Crystal; Symmetry; System; Method; Result; expt.
MgSb2; Immm; (103) surface; r2SCAN+rVV10; E_surf 0.42 J m-2; -
MgTi2N3; Immm; double counting: following, bands: r2scan, kelvin: 600, wavelength: 633; r2SCAN+DMFT at 600 K with no U on the anions; "band gap in the paramagnetic state (DMFT optics) 0.0 eV; R(633 nm) from DMFT 15 %; DMFT absorption coefficient at 633 nm 13.8 per μm; DMFT optical conductivity integrated up to 0.5 eV, normalized to the band-structure value 90 %; DMFT solar absorptance of a flat metal surface 58 %; DMFT luminous transmittance of a 10 nm thick metallic film 73 %"; -
SmNbO4; C2/c; -; r²SCAN; formation energy per atom -3.44 eV per atom; -
Ba3Pd2S; Pmmn; -; r²SCAN; "G 18 GPa; Young's modulus (Y) 47 GPa"; -
Nb6C5N; C2/m; -; r²SCAN; "Allen-Dynes logarithmic average frequency ωln calculated with the r2SCAN functional 25.8 meV; intrinsic London penetration depth calculated with r²SCAN 51 nm; coherence length ξ of the defect-free superconductor calculated with the r2SCAN functional 23 nm; relative width of the superconducting gap distribution on the Fermi surface (r2SCAN functional) 25 %; λ⟨ω²⟩ (r2SCAN) 1346 meV²; depairing critical current density in the clean limit 167 MA/cm²"; -
NbSI2; C2; -; r2SCAN+D4; total magnetic moment per atom 0.00 μB per atom; -
Hg2TeF5; C2; -; r2SCAN+rVV10; volume per atom 19.3 Å³/atom; -
(11-20)-oriented Fe3CoSi4 surface; P31; -; r²SCAN; E_surf 2.13 J m-2; -
MoO(OH); Pmn21; temperature: 300; r2SCAN+U; "r2SCAN+U BTE 4ph share of heat-carrying phonon scattering at T = 300 K 5.2 %; MFP above which phonons contribute half of κL at 300 K from the Boltzmann transport equation with r²SCAN+U 81.4 nm"; -
SrSiTeO6; P312; -; r²SCAN; r2SCAN electronic dielectric constant 3.12; -
B2 LaP; -; -; HSE06; calculated band gap Eg 0.00 eV; -
BiV2SbO8; C2; -; DD-r2SCANH with spin-orbit coupling; energy by which the lowest direct gap exceeds the band gap with the DD-r2SCANH functional 0.23 eV; -
Cu2Ta4O11; C2221; -; r2SCAN+U; "G 37 GPa; Young's modulus (Y) 105 GPa"; -
YHf3O3N3; R-3; -; r²SCAN; K0 199 GPa; -
CsGaP2; Cmme; -; r²SCAN; "lattice thermal conductivity along the a axis at 300 K from the Boltzmann transport equation with r2SCAN 2.17 W/(m·K); b-axis κl at T = 300 K obtained by solving the BTE with the r²SCAN functional 2.41 W/(m·K); c-axis lattice thermal conductivity at 300 K from the Boltzmann transport equation with r2SCAN 0.76 W/(m·K); phonon MFP at 50% of cumulative κL at 300 K from the Boltzmann transport equation with r2SCAN 12.6 nm; average lattice thermal conductivity κL at 300 K without isotope scattering (Boltzmann transport equation, r2SCAN) 1.78 W/(m·K); τ_4ph⁻¹/τ_tot⁻¹ for heat-carrying modes (r2SCAN-BTE, T = 300 K) 11.6 %"; -
K4Bi2O; I4/mmm; -; r2SCAN, for the best-conducting or the mean polarisation; lowest plasmon excitation energy (polarization-averaged or polarized along the best-conducting direction) 3.68 eV; -
(201)-oriented NF3 surface; P213; -; r2SCAN+rVV10; E_surf 0.08 J m-2; -
NdCd3P3; P63/mmc; -; r²SCAN; "density 5.70 g/cm^3; formation energy with respect to competing phases -14 meV/atom"; -
GeSbTe; P3m1; -; HSEsol; formation energy per atom -0.04 eV per atom; -
CuTeSe; P3m1; -; vdW-DF3-opt2; calculated band gap Eg 0.00 eV; CuTeSe (phase not stated): band gap = 0 eV (a metal, no gap)
AlAsTe3; R3m; -; HSEsol; "calculated minimum vertical gap between the valence and conduction bands 1.22 eV; calculated band gap with SOC 0.21 eV; density 5.96 g/cm^3; formation energy with respect to competing phases 40 meV/atom"; -
CsAgSe; Cmcm; -; a learned potential, Reuss's bound at 300 K, on a structure that the potential relaxed and DFT didn't; Reuss-averaged bulk modulus BR at 300 K (ML potential) 15.1 GPa; -
Li2HfTiRhIrGeSi; R3m; -; r²SCAN; formation energy per atom -0.80 eV per atom; -
BaAu2Sn2; P4/nmm; -; r²SCAN; volume per atom 26.4 Å³/atom; volume = 25.76 Å³/atom (273 K, diffraction)